Within r2SCAN meta-GGA, In7AlN6Sb2 (Pm) is found to have a ⟨d⟩ from the N site to its 4 NNs of 2.196 Å. Within DFT (PBEsol), Sb$_4$AlP$_2$As$_3$ (I$\bar{4}$m2) is found to have a cell volume per atom of 27.4 Å³/atom. Ba$_4$MgZnAs$_4$ (I222) was studied in PET-OMat-S (machine-learned potential), where its G$_H$ equals 17.79 GPa, its polycrystalline Young's modulus (Hill) equals 45.81 GPa, its Hill-averaged Poisson ratio equals 0.287, its polycrystalline longitudinal sound velocity equals 3.502 km/s, its transverse elastic wave velocity in the polycrystal equals 1.914 km/s and its Debye temperature Θ$_D$ from the average sound velocity equals 199.9 K. Within DFT (PBEsol), HfZrSi$_2$O$_8$ (I$\bar{4}$m2) (-1.6% uniaxial strain along [100]) is found to have a cell volume per atom of 10.7 Å³/atom. Within PET-OMat-S (machine-learned potential), In$_2$B$_3$Al$_3$N$_8$ (Pm) is found to have a ΔE$_f$ of -0.54 eV atom⁻¹. Within DFT (PBEsol), NaIO$_2$F$_2$ (Cmcm) (+2.4% biaxial strain in the (010) plane, other dimensions held) is found to have a calculated band gap of 4.30 eV. Within r2SCAN meta-GGA, CoGe (P63/mmc) (remark: doubtful: it includes the strain energy of another functional's geometry) is found to have a ΔE$_f$ of 0.00 eV atom⁻¹. TiCrC2 (P4/mmm) was studied in DFT-LDA (remark: doubtful), where its cell volume per atom equals 8.8 Å³/atom. the indium gallium aluminum nitride InGaAl2N4 (P3m1) (-1% uniaxial strain along [1-100]) was studied in DFT (PBEsol), where its cell volume per atom equals 11.8 Å³/atom. Within SevenNet-0 (machine-learned potential), CsLaAl$_2$Ge$_2$ (Pmm2) (remark: without LO-TO splitting) is found to have a highest-frequency Γ mode without LO–TO splitting of 316 cm^-1. Within DFT (PBE), Li$_2$SbNbO$_6$ (Amm2) is found to have a mass per unit volume of 3.679 g cm⁻³, an average distance from each atom to its closest neighbor of 1.915 Å, a cell parameter a of 5.695 Å, a length of lattice vector b of 6.738 Å, a lattice constant c of 7.634 Å and a ⟨d⟩ from the Sb site to its 5 NNs of 1.979 Å. In the lab, SiC (3C, F-43m) shows a smallest direct gap of 6.0 eV (298 K). Within DFT-LDA, 14H-carborundum is found to have a calculated minimum vertical band gap of 2.908 eV. Within rev-vdW-DF2, a sheet of GeSc2SeTe3 (remark: doubtful: the gap is so narrow that the bands may be crossed or inverted) is found to have a calculated band gap of 0.03 eV. Pd2GeSi (Pmn21) (+2% biaxial strain in the (100) plane) was studied in vdW-DF-cx, where its density of states within about 0.2 eV of the Fermi energy equals 0.258 states/eV per atom. As measured, unstrained CuAl0.5Ga0.5O2 (alloy, R-3m) has a band gap of 2.84 eV (optical absorption). Within revPBE+D3(BJ), Cu$_2$GaAlO$_4$ (P$\bar{3}$m1) (-1% uniaxial strain along [0001]) is found to have a calculated band gap of 1.35 eV. Within DFT (PBE), PrTiO3 (R-3c) (-1% biaxial strain in the (0001) plane) is found to have a cell parameter a of 5.527 Å, a lattice constant c of 13.69 Å, a mass per unit volume of 6.512 g cm⁻³, an average distance from each atom to its closest neighbor of 2.081 Å, a shortest Ti–neighbor distance in the first coordination shell of 1.984 Å and a longest Ti–X distance (X = first-shell neighbor) of 1.984 Å. YGaAlN$_3$ (Imm2) (at 4 GPa) was studied in DFT (PBEsol) (remark: doubtful), where its effective mass of electrons equals 0.42 m_e. In experiments on unstrained SrTiO3 (cubic perovskite, Pm-3m), the electronic permittivity is 5.1 (single crystal, ellipsometry). Within DFT (PBEsol), cubic SrTiO3 (Pm-3m) (+2% biaxial strain in the (001) plane) is found to have a lowest optical phonon frequency at Γ (imaginary shown as negative) of -190.6 cm^-1 and an average ε$_∞$ of 6.431. Within PET-OMat-S+D3(BJ) (machine-learned potential), Sn$_2$PtS$_5$Se (P3m1) (-0.5% uniaxial strain along [0001]) is found to have a cell volume per atom of 21.0 Å³/atom. In the lab, unstrained Mg3P2 (Ia-3) shows a band gap of 1.6 eV (approximate value). trimagnesium diphosphide (Pn$\bar{3}$m) (-0.75% biaxial strain in the (111) plane) was studied in HSE06@PBE, where its calculated band gap equals 1.76 eV. Within DFT (PBEsol), Ge$_5$Si (P3m1) (+2.25% biaxial strain in the (11-20) plane) is found to have a cell volume per atom of 23.1 Å³/atom. Within DFT (PBE), WC-type tantalum(III) nitride (+1% biaxial strain in the (0001) plane, other dimensions held) is found to have a density of states within about 0.2 eV of the Fermi energy of 0.035 states/eV per atom, an E(ε) − E(0) of 5.076 meV per atom and a ⟨σ$_∥$⟩ (tension positive) of 7.973 GPa. beta-pyrochlore CsW$_2$O$_6$ was studied in AM05, where its density of states within about 0.4 eV of the Fermi energy equals 0.505 states/eV per atom. Ba$_2$YCo$_4$O$_8$ (Cmmm) was studied in MACE-MPA-0 (machine-learned potential), where its G$_H$ equals 43.17 GPa and its polycrystalline Young's modulus (Hill) equals 112.2 GPa. Measurements on HfO2 (phase not stated) find a band gap of 6.0 eV (gate dielectric). Within PW91, anatase hafnium(IV) oxide (-3% biaxial strain in the (001) plane, other dimensions held) is found to have a calculated band gap of 4.79 eV. Experimentally, unstrained HfS2 (P-3m1) has an electronic permittivity of 6.3 (in the basal plane, FTIR micro-reflectance) and a refractive index of 2.49. 1T-hafnium(IV) sulfide (P$\bar{3}$m1) (+3% biaxial strain in the (0001) plane) was studied in DFT-LDA, where its average ε$_∞$ equals 8.920 and its n$_∞$ (orientational average) equals 2.987. Within r2SCAN meta-GGA, ZnSnO2 (P4mm) (remark: doubtful: it includes the strain energy of another functional's geometry) is found to have a ΔE$_f$ of -1.27 eV atom⁻¹. Experimentally, unstrained InS (Pnnm) has a highest zone-centre phonon of 317.6 cm⁻¹ (single crystal, 300 K, Raman scattering). Within DFT-LDA, indium(II) sulfide (P$\bar{6}$m2) (on the lattice of InSe) (remark: without LO-TO splitting) is found to have a highest-frequency Γ mode without LO–TO splitting of 267 cm^-1. Within r2SCAN meta-GGA, Li2Ti7Cr2O19 (C2/m) is found to have a net magnetization of 0.00 Bohr magnetons per atom. Within DFT (PBEsol), niobium monophosphide (P6$_3$/mmc) (remark: doubtful) is found to have a Fermi velocity averaged over the Fermi surface of 3.084 10⁵ m/s. Sr2SnRuO6 (I4/m) was studied in DFT (PBEsol), where its ΔE$_f$ equals -2.06 eV atom⁻¹. body-centered cubic lanthanum metal was studied in r2SCAN meta-GGA, where its density of states within about 0.2 eV of the Fermi energy equals 2.744 states/eV per atom and its Fermi velocity averaged over the Fermi surface equals 2.929 10⁵ m/s.